the (110) zinc-blende BSb surface (t_film = 3.7 Å) was studied in HSEsol, where its electron affinity χ equals 3.90 eV.
Within DFT (r2SCAN), ordered WS0.5Se1.5 in P-1 is found to have a theoretical largest Eg near the Fermi energy of 1.065 eV and a theoretical highest occupied to lowest unoccupied eigenvalue gap of 1.065 eV.
Within DFT (LDA), P substituting for O (site 8 of 8) in Hf3ZrO8 in P1 (1 in 16) is found to have a theoretical largest Eg near the Fermi energy of 1.708 eV and a theoretical highest occupied to lowest unoccupied eigenvalue gap of 0.252 eV.
Within DFT-PBEsol, Ag on the Au site (site 2 of 3) in Au5Pt6Zn in P-6m2 (with 6.67% silver) is found to have an a-axis lattice constant of 2.783 Å, a c of 27.97 Å, an average distance from the dopant site to its 12 nearest neighbors of 2.824 Å and a lattice volume change on a per-atom basis of -0.116 %.
Within DFT-PBEsol, Al2InLuO6 in R3 is found to have an average high-frequency dielectric constant of 4.116, a polarization-averaged long-wavelength refractive index of 2.029 and a ne − no of -0.059.
Within PBE+D3(BJ), V2WMoS8 in Pmm2 is found to have a volume of 16.8 Å³/atom.
Within DFT (LDA), Ga substituting for Si in thortveitite (Sc2Si2O7) in C2/m (1 in 6) is found to have a total spin moment per cell of 1 μ_B and a largest atomic spin magnetic moment of 0.385 μ_B.
O6SnSr2Ti in I4/m was studied in DFT (r2SCAN), where its theoretical Eg^dir equals 3.612 eV.
Within PET-MAD-S 1.6 (machine-learned potential), AsGaInN in P3m1 is found to have a bulk modulus K of 90 GPa.
Experimentally, In2S3 (P-3m1) has a = 3.8, c = 9.04 Å (γ, high-temperature modification) and a density of 4.75 g/cm³ (γ, layered, stabilised with As). gamma-In2S3 in P-3m1 was studied in PBE+D3(BJ), where its a-axis lattice constant equals 3.806 Å, its c equals 8.942 Å, its mass density equals 4.824 g/cm^3, its average nearest-neighbor distance equals 2.580 Å and its avg. interlayer spacing equals 8.942 Å.
Experimentally, CrSb2 (marcasite, Pnnm) has an ordered moment of 1.94 μB (for Cr, neutron diffraction). CuAl2-type CrSb2 in I4/mcm was studied in DFT (r2SCAN), where its mean density of states in a window of roughly ±0.4 eV centred on EF equals 0.585 states/eV per atom, its DOS spin polarization near EF equals 17.77 % and its largest atomic spin magnetic moment equals 3.315 μ_B.
the (100) Ge2Si3Sn surface in Imm2 (8.0 Å layer with hydrogen surface passivation) was studied in hybrid DFT (HSE06), where its theoretical band-gap energy equals 1.56 eV.
Ga5As4Sb in Cm was studied in DFT-PBEsol, where its minimum optical phonon frequency ω_min at the Γ point (imaginary modes negative) equals 52.94 1/cm.
Within DFT-PBEsol, neutral interstitial O in CdMgO4Zn2 in P3m1 (32-atom host supercell) is found to have a maximum host-atom displacement of 0.999 Å.
Within DFT (r2SCAN), a neutral Ge-on-Si antisite defect in Ge4SiSn in P3m1 (24-atom host supercell) is found to have a mean density of states in a window of roughly ±0.4 eV centred on EF of 0.053 states/eV per atom.
Neutral interstitial O in rhombohedral BiFeO3 (30-atom host supercell) was studied in DFT-PBE, where its total spin moment per cell equals 0.003 μ_B and its largest atomic spin magnetic moment equals 3.690 μ_B.